Formula, Symmetry, System, Method, Result, experimental value
CdCu7, Fm-3m, at p = 20 GPa, WC, "near-Fermi-level density of states (DOS, window half-width ≈ 0.2 eV) 0.294 states/eV per atom", -
Zn3AsCl3, Pm, -, r²SCAN, a 6.548 Å; b-axis lattice constant 4.035 Å; lattice constant c 6.730 Å; volumetric mass density 3.528 g/cm3; average nearest-neighbour interatomic distance 2.352 Å; β (conventional cell) 92.60 deg, -
AsBaCdF, P4/nmm, uniaxial strain ∥ [001]: -0.75%, GGA-PBEsol, a 4.396 Å; lattice constant c 9.381 Å; volumetric mass density 6.297 g/cm3; average nearest-neighbour interatomic distance 2.704 Å; minimum first-shell coordination distance d_min of Ba 2.638 Å; largest Ba–ligand distance in the first coordination shell 2.638 Å, unstrained AsBaCdF (P4/nmm): a = 4.401 Å (powder)
CF5NS2, P-1, -, HSE06+D3, electron effective mass m* 4.48 m₀, -